We ran r²SCAN on silver aluminium selenide [R-3m] and found that its calculated band gap E_g is 0.59 eV. As measured, AgAlSe2 (I-42d) has a band gap of 2.5 eV.